Calculated properties

Ba3As2O8(01-12) (R-3m) on TaON(111) (P21/c) by r2SCAN+rVV10 → work of interfacial separation 0.959 J/m², minimum atom–atom distance between film and substrate 2.09 angstrom, potential step due to the interface dipole -1.77 eV
BaTiO3(100) (P4mm)/Si(110) (Fd-3m), fit 3 by r2SCAN+rVV10 with HSE06 band edges → valence band offset (BaTiO3 relative to Si) -2.46 eV, conduction band offset (BaTiO3 relative to Si) -0.289 eV
TlBiS2(01-12) (R-3m)/MgGeP2(110) (I-42d) by r2SCAN+rVV10 with HSE06 band edges → valence band offset (TlBiS2 relative to MgGeP2) 0.319 eV, conduction band offset (TlBiS2 relative to MgGeP2) -1.37 eV
Fm-3m BaO(100) on P4/nmm PrSF(001) by r2SCAN+rVV10 → work of interfacial separation 0.569 J/m², minimum atom–atom distance between film and substrate 3.23 angstrom, potential step due to the interface dipole -1.23 eV
R-3m NaTmS2(0001) on P63mc ZnO(0001)A by r2SCAN+rVV10 with HSE06 band edges (remark: 4f levels left out) → valence band offset (NaTmS2 relative to ZnO) 0.299 eV, conduction band offset (NaTmS2 relative to ZnO) 0.945 eV
Fd-3m TiW(111) [bcc (111)] on Fm-3m Ag(111) by r2SCAN+rVV10 → work of interfacial separation 2.71 J/m², minimum atom–atom distance between film and substrate 2.68 angstrom, ΔΦ (TiW relative to Ag) -1.23 eV
Al2O3 with a Nb3Al overlayer by r2SCAN (remark: a learned potential made the glass) → work function Φ of the detached electrode 3.89 eV, unrelaxed work of adhesion 1.98 J/m²
In0.25Ga0.75As/Al0.375Ga0.625As0.75P0.25 on GaAs(001) by HSE06 with spin–orbit coupling → conduction band offset (Al0.375Ga0.625As0.75P0.25 relative to In0.25Ga0.75As) 0.539 eV, valence band offset (In0.25Ga0.75As relative to Al0.375Ga0.625As0.75P0.25) 0.390 eV, computed energy gap of In0.25Ga0.75As 0.950 eV, computed energy gap of Al0.375Ga0.625As0.75P0.25 1.88 eV
I4/mmm Nd2O2Te(101) on Cmcm CaSO4(001), fit 2 by r2SCAN+rVV10 → work of interfacial separation 0.548 J/m², minimum atom–atom distance between film and substrate 2.21 angstrom, potential step due to the interface dipole -1.50 eV
ZrRh3(100) (Pm-3m) on LiAlGe(100) (F-43m) by r2SCAN+rVV10 (remark: this method failed a lab check: work of separation) → work of interfacial separation 3.84 J/m²
interface of β-AlGaO3 with β-Ga0.75Al1.25O3, pseudomorphic on β-Al0.5Ga1.5O3(001) by a dielectric-dependent hybrid with spin–orbit coupling (remark: this method failed a lab check: barrier for holes) → valence band offset (β-AlGaO3 relative to β-Ga0.75Al1.25O3) 0.102 eV
PtSn2(110) (Fm-3m) on Cu2SiS3(010) (Cc) by r2SCAN+rVV10 (remark: this method failed a lab check: work of separation) → work of interfacial separation 0.644 J/m²
TiN(100) (Fm-3m) on SnNb2O6(001) (C2/c) by r2SCAN+rVV10 with HSE06 band edges (remark: this method failed a lab check: a barrier's change between two metals on one substrate) → Schottky barrier to the conduction band 0.303 eV, Schottky barrier to the valence band 2.18 eV
Li/Si(001) stack by r2SCAN with HSE06 band edges → Schottky barrier to the conduction band -0.00505 eV, Schottky barrier to the valence band 1.12 eV
Pnma Sr2Si(100) on P4/mmm K2PtCl4(001) by r2SCAN+rVV10 with HSE06 band edges → valence band offset (Sr2Si relative to K2PtCl4) 2.57 eV, conduction band offset (Sr2Si relative to K2PtCl4) 0.291 eV
Ti(10-11) (P63/mmc) on Al(100) (Fm-3m), fit 4 by r2SCAN+rVV10 → work of interfacial separation 3.91 J/m², minimum atom–atom distance between film and substrate 2.71 angstrom, ΔΦ (Ti relative to Al) -0.349 eV
NbP(001) (I41md) on CaMnO3(010) (Pnma) by r2SCAN+rVV10 → minimum atom–atom distance between film and substrate 2.07 angstrom, potential step due to the interface dipole -1.77 eV
P4/mmm NbRu(101) on I41/amd HfSiO4(100), fit 4 by r2SCAN+rVV10 with HSE06 band edges (remark: this method failed a lab check: a barrier's change between two metals on one substrate) → Schottky barrier to the conduction band 2.36 eV, Schottky barrier to the valence band 4.93 eV
MgAg(100) (Pm-3m) on BaSi2O5(100) (Pnma), fit 2 by r2SCAN+rVV10 with HSE06 band edges (remark: this method failed a lab check: a barrier's change between two metals on one substrate) → Schottky barrier to the conduction band 2.76 eV, Schottky barrier to the valence band 3.92 eV
NdOBr(001) (P4/nmm)/Sb2S3(100) (Pnma) by r2SCAN+rVV10 with HSE06 band edges (remark: 4f levels left out) → valence band offset (NdOBr relative to Sb2S3) -1.95 eV, conduction band offset (NdOBr relative to Sb2S3) 1.76 eV
RbAlF4(100) (P4/mbm) on LuVO4(110) (I41/amd) by r2SCAN+rVV10 → work of interfacial separation 0.921 J/m², minimum atom–atom distance between film and substrate 1.89 angstrom, potential step due to the interface dipole -1.32 eV
Pbcm PbO(100) on Imma MgB7(011) by r2SCAN+rVV10 with HSE06 band edges → valence band offset (PbO relative to MgB7) -1.07 eV, conduction band offset (PbO relative to MgB7) -0.321 eV
BaTiO3(100) (P4mm) on InSe(0001) (P63/mmc) by r2SCAN+rVV10 → work of interfacial separation 0.338 J/m², minimum atom–atom distance between film and substrate 2.98 angstrom, potential step due to the interface dipole 0.114 eV
Nb5Sb4 (space group I4/m, No. 87) by r2SCAN → volume per atom 21.5 A^3/atom [experimental value: volume = 21.02 Å³/atom (diffraction)]
ZrO2 with a Re overlayer by r2SCAN with HSE06 band edges (remark: a learned potential made the glass; doubtful) → Schottky barrier to the valence band 3.61 eV
Pm-3m MgAg(100) on Fm-3m PbSe(100) by r2SCAN+rVV10 with HSE06 band edges (remark: this method failed a lab check: a barrier's change between two metals on one substrate) → Schottky barrier to the valence band 0.587 eV
P63/mmc V2AlC(0001) on Pm-3n Mo3Si(100) by r2SCAN+rVV10 → work of interfacial separation 5.20 J/m², minimum atom–atom distance between film and substrate 2.52 angstrom, ΔΦ (V2AlC relative to Mo3Si) 0.183 eV
FeNi3(111) (Pm-3m) on Hf(0001) (P63/mmc) by r2SCAN+rVV10 → work of interfacial separation 4.81 J/m², minimum atom–atom distance between film and substrate 2.45 angstrom, ΔΦ (FeNi3 relative to Hf) 0.581 eV
Li(100) (Im-3m) on ZrRu(100) (Pm-3m), fit 3 by r2SCAN+rVV10 → work of interfacial separation 2.47 J/m², minimum atom–atom distance between film and substrate 2.63 angstrom, ΔΦ (Li relative to ZrRu) -1.03 eV
In(101) on YF3(010) (β-YF3 structure) by r2SCAN+rVV10 (remark: this method failed a lab check: a work of adhesion's change between two substrates) → work of separation (WoS) 0.260 J/m², adhesion energy W_ad (capped at twice the metal's surface energy) 0.264 J/m², equilibrium wetting angle θ_eq 119 degrees
Ba3Ni on amorphous HfO2 by r2SCAN (remark: a learned potential made the glass) → work function Φ of the detached electrode 2.33 eV
F-43m NbFeSb(110) on P-3m1 SrMg2Bi2(0001) by r2SCAN+rVV10 → work of interfacial separation 1.50 J/m², minimum atom–atom distance between film and substrate 2.53 angstrom, potential step due to the interface dipole 0.684 eV